DFT results

At the r2SCAN level, ordered MgS<sub>0.25</sub>Te<sub>0.75</sub> (R3m, rhombohedral) (remark: without LO-TO splitting) shows an ω<sub>max</sub>(Γ) of 365 cm-1.
According to PBEsol, Sc<sub>2</sub>AlSb (Cmcm, orthorhombic) (remark: without LO-TO splitting) has an ω<sub>max</sub>(Γ) of 347 cm-1.
According to PBEsol, ordered ScAs<sub>0.75</sub>P<sub>0.25</sub> (Pm-3m, cubic) (remark: without LO-TO splitting) has an ω<sub>max</sub>(Γ) of 275 cm-1.
At the PET-OMat-S (machine-learned potential) level, TiCo<sub>3</sub>Ni<sub>2</sub> (Amm2, orthorhombic) (remark: without LO-TO splitting) shows an ω<sub>max</sub>(Γ) of 278 cm-1.
According to PET-MAD-S 1.6 (machine-learned potential), hexagonal diamond silicon (remark: without LO-TO splitting) has an ω<sub>max</sub>(Γ) of 509 cm-1. As measured, it has a highest zone-centre phonon of 516 cm⁻¹ (4-layer polytype, powder, Raman at room temperature).
According to MACE-MPA-0 (machine-learned potential), YTiNO<sub>2</sub> (I2<sub>1</sub>2<sub>1</sub>2<sub>1</sub>, orthorhombic) (remark: without LO-TO splitting) has an ω<sub>max</sub>(Γ) of 803 cm-1.
At the PBEsol level, InBPSb (P3m1) (remark: without LO-TO splitting) shows an ω<sub>max</sub>(Γ) of 658 cm-1.
According to SevenNet-l3i5 (machine-learned potential), Mg<sub>2</sub>ZrCu (P4/mmm, tetragonal) (remark: without LO-TO splitting) has an ω<sub>max</sub>(Γ) of 258 cm-1.
According to EAM (force field), TiCo (Pm-3m) (remark: not the ground state; without LO-TO splitting) has an ω<sub>max</sub>(Γ) of 269 cm-1.
According to PBEsol, Fe<sub>2</sub>Al<sub>3</sub> (I4/mmm, tetragonal) (remark: without LO-TO splitting) has an ω<sub>max</sub>(Γ) of 402 cm-1.
At the PET-OMat-S (machine-learned potential) level, CrCu2Pd (Fm-3m) (remark: not the ground state; without LO-TO splitting) shows an ω<sub>max</sub>(Γ) of 218 cm-1.
According to PET-OMat-S (machine-learned potential), Ti2Ag5 (I4/mmm) (remark: without LO-TO splitting) has an ω<sub>max</sub>(Γ) of 284 cm-1.
At the HSE06+D3 level, COSe (R3m, rhombohedral) (remark: without LO-TO splitting) shows an ω<sub>max</sub>(Γ) of 2067 cm-1.
According to PET-OMat-S (machine-learned potential), Ni<sub>5</sub>AgP (P4/mmm, tetragonal) (remark: without LO-TO splitting) has an ω<sub>max</sub>(Γ) of 375 cm-1.
At the r2SCAN level, ordered PtSi<sub>0.5</sub>Sn<sub>0.5</sub> (Fdd2, orthorhombic) (remark: without LO-TO splitting) shows an ω<sub>max</sub>(Γ) of 338 cm-1.
At the MACE-MPA-0 (machine-learned potential) level, Pb<sub>4</sub>CdS<sub>4</sub>Te (I4/m, tetragonal) (remark: without LO-TO splitting) shows an ω<sub>max</sub>(Γ) of 210 cm-1.
At the HSE06+D3(BJ) level, C<sub>8</sub>H<sub>8</sub>Br<sub>4</sub> (P2<sub>1</sub>/c, monoclinic) (remark: without LO-TO splitting) shows an ω<sub>max</sub>(Γ) of 3153 cm-1.
At the r2SCAN level, CuSnCl<sub>3</sub> (Pm, monoclinic) (remark: without LO-TO splitting) shows an ω<sub>max</sub>(Γ) of 274 cm-1.
According to PET-OMat-S (machine-learned potential), Zr2Cu2GeSiSb2 (P-4m2) (remark: without LO-TO splitting) has an ω<sub>max</sub>(Γ) of 278 cm-1.
According to MACE-MPA-0 (machine-learned potential), SrCaNb<sub>2</sub>O<sub>6</sub> (I-42m, tetragonal) (remark: without LO-TO splitting) has an ω<sub>max</sub>(Γ) of 656 cm-1.
At the PBEsol level, NaCdPbSb (F-43m, cubic) (remark: without LO-TO splitting) shows an ω<sub>max</sub>(Γ) of 138 cm-1.
According to SevenNet-0 (machine-learned potential), Mn<sub>4</sub>PtNi<sub>5</sub> (C2/m, monoclinic) (remark: without LO-TO splitting) has an ω<sub>max</sub>(Γ) of 254 cm-1.
According to AM05, ScLiO<sub>2</sub> (P6<sub>3</sub>/mmc, hexagonal) (remark: without LO-TO splitting) has an ω<sub>max</sub>(Γ) of 920 cm-1.
According to PET-OMat-S (machine-learned potential), ZrRuCoGe (F-43m, cubic) (remark: without LO-TO splitting) has an ω<sub>max</sub>(Γ) of 216 cm-1.
According to HSE06, NbRu4Al3 (Cmmm) (remark: without LO-TO splitting) has an ω<sub>max</sub>(Γ) of 387 cm-1.
At the PBEsol level, Zr<sub>2</sub>AlO (P6<sub>3</sub>/mmc, hexagonal) (remark: without LO-TO splitting) shows an ω<sub>max</sub>(Γ) of 471 cm-1.
At the PET-MAD-S 1.6 (machine-learned potential) level, ZnHg<sub>2</sub>SSe<sub>2</sub> (Cmc2<sub>1</sub>, orthorhombic) (remark: without LO-TO splitting) shows an ω<sub>max</sub>(Γ) of 297 cm-1.
At the PET-MAD-S 1.6+D3(BJ) (machine-learned potential) level, AlTeF (P-1) (remark: without LO-TO splitting) shows an ω<sub>max</sub>(Γ) of 584 cm-1.
According to PET-OMat-S (machine-learned potential), Mn2FePtNi8 (Cm) (remark: without LO-TO splitting) has an ω<sub>max</sub>(Γ) of 298 cm-1.
According to PBEsol, Au<sub>8</sub>In<sub>3</sub>Sn (R3m, rhombohedral) (remark: without LO-TO splitting) has an ω<sub>max</sub>(Γ) of 212 cm-1.
At the PET-OMat-S (machine-learned potential) level, SrBiFeSnO<sub>6</sub> (R3, rhombohedral) (remark: not the ground state; without LO-TO splitting) shows an ω<sub>max</sub>(Γ) of 661 cm-1.
At the MACE-MPA-0 (machine-learned potential) level, thallium monosulfide (I4/mcm, tetragonal) (at the lattice parameters of TlSe) (remark: without LO-TO splitting) shows an ω<sub>max</sub>(Γ) of 275 cm-1.